Q: What does r2SCAN meta-GGA give for Ti2CuP (P21/m)?
A: The cell volume per atom is 14 Å3/atom.

Q: What does DFT (PBE) give for ScTaN2 (P63/mmc)?
A: The cell volume per atom is 11 Å3/atom.

Task: estimate the DFT (PBE) result for tetragonal KCdAs (P4/nmm).
Answer: cell volume per atom 28 Å3/atom

Task: estimate the r2SCAN meta-GGA result for tetragonal Cd5OS4 (I-4m2).
Answer: cell volume per atom 23 Å3/atom

Task: estimate the r2SCAN meta-GGA result for cubic CuCl (F-43m) (NSP calculation).
Answer: cell volume per atom 51 Å3/atom
In the lab, CuCl (P63mc) shows a volume of 21.25 Å³/atom (diffraction).

Task: estimate the r2SCAN meta-GGA result for tetragonal LuZnSi (I-4m2).
Answer: cell volume per atom 18 Å3/atom

Q: What does r2SCAN+rVV10 give for monoclinic CsBiHg2Cl6 (Pc)?
A: The cell volume per atom is 30 Å3/atom.

Task: estimate the r2SCAN+rVV10 result for tetragonal Tl3CdF5 (P4/nmm).
Answer: cell volume per atom 19 Å3/atom

Task: estimate the r2SCAN meta-GGA result for hexagonal CaTiO3 (P63/mmc).
Answer: cell volume per atom 12 Å3/atom
In the lab, CaTiO3 (Pnma) shows a volume of 11.18 Å³/atom (diffraction).

Task: estimate the r2SCAN+rVV10 result for tetragonal CsSr2Br5 (I4/mcm).
Answer: cell volume per atom 34 Å3/atom

Task: estimate the r2SCAN meta-GGA result for trigonal Cs2Tc(PO4)2 (P-3).
Answer: cell volume per atom 17 Å3/atom

Q: What does PBE0 give for Ba4Bi3F17 (R-3)?
A: The cell volume per atom is 16 Å3/atom.

Q: What does r2SCAN meta-GGA give for triclinic Li2V7O9 (P-1)?
A: The cell volume per atom is 9 Å3/atom.

Task: estimate the r2SCAN meta-GGA result for tetragonal Mn6Ir2N (P4/mmm).
Answer: cell volume per atom 13 Å3/atom

Task: estimate the r2SCAN+U result for trigonal Na3AgFe2O6 (P-3m1).
Answer: cell volume per atom 11 Å3/atom

Task: estimate the r2SCAN meta-GGA result for LuPaIr2 (Pmc21).
Answer: cell volume per atom 20 Å3/atom

Task: estimate the r2SCAN meta-GGA result for BaLu2F8 (C2/m).
Answer: cell volume per atom 13 Å3/atom

Q: What does DFT (PBE) give for rhombohedral Os9Zn2B8 (R3m)?
A: The cell volume per atom is 11 Å3/atom.

Task: estimate the r2SCAN+U result for tetragonal NaMnO2 (I41/amd).
Answer: cell volume per atom 11 Å3/atom
Experiment gives NaMnO2 (C2/m) a volume of 10.70 Å³/atom (diffraction).

Task: estimate the r2SCAN meta-GGA result for hexagonal Y3Ge3Si2 (P-62m).
Answer: cell volume per atom 21 Å3/atom

Q: What does r2SCAN+U give for K7Mn7Sb3O18 (P-1)?
A: The cell volume per atom is 14 Å3/atom.

Q: What does r2SCAN meta-GGA give for tetragonal CmCuPO (P4/nmm)?
A: The cell volume per atom is 16 Å3/atom.

Q: What does r2SCAN meta-GGA give for RbHgF2 (I4/mmm)?
A: The cell volume per atom is 20 Å3/atom.

Task: estimate the r2SCAN meta-GGA result for tetragonal GeSi4O10 (P4/mcc).
Answer: cell volume per atom 17 Å3/atom